First-principles data

Crystal & Space group & Case & Method & Theoretical band gap [eV] & experiment \\
\hline
Sb$_4$S$_3$Se$_3$ & Pm & +1% uniaxial strain along [010], other dimensions held & HSE06 & 1.41 & Sb4S3Se3 (alloy, Pnma): band gap 1.33 eV (nanostructure, optical absorption) \\
ZrSSe & P3m1 & - & r²SCAN & 0.80 & ZrSSe (alloy, P-3m1): band gap 1.32 eV (optical absorption) \\
Pb$_2$MnTaSi$_2$ & C2/m & - & GGA-PBE & 0.00 & - \\
tetragonal MgAg$_{2}$SiTe$_{4}$ & I$\bar{4}$, tetragonal & - & LDA & 0.72 & - \\
Pt3SSe5 & P3m1 & - & PBE0 & 0.00 & - \\
AlBN$_2$ & P$\bar{3}$m1 & - & LDA (VWN) & 2.06 & - \\
tetragonal PdBi$_2$ & - & -2.4% biaxial strain in the (001) plane & PBE+D3(BJ) & 0.00 & unstrained PdBi2 (β, I4/mmm): band gap 0 eV (a metal, no gap) \\
AlGa$_2$YN$_4$ & Pm & -0.8% uniaxial strain along [100] & HSE06@PBE & 2.50 & - \\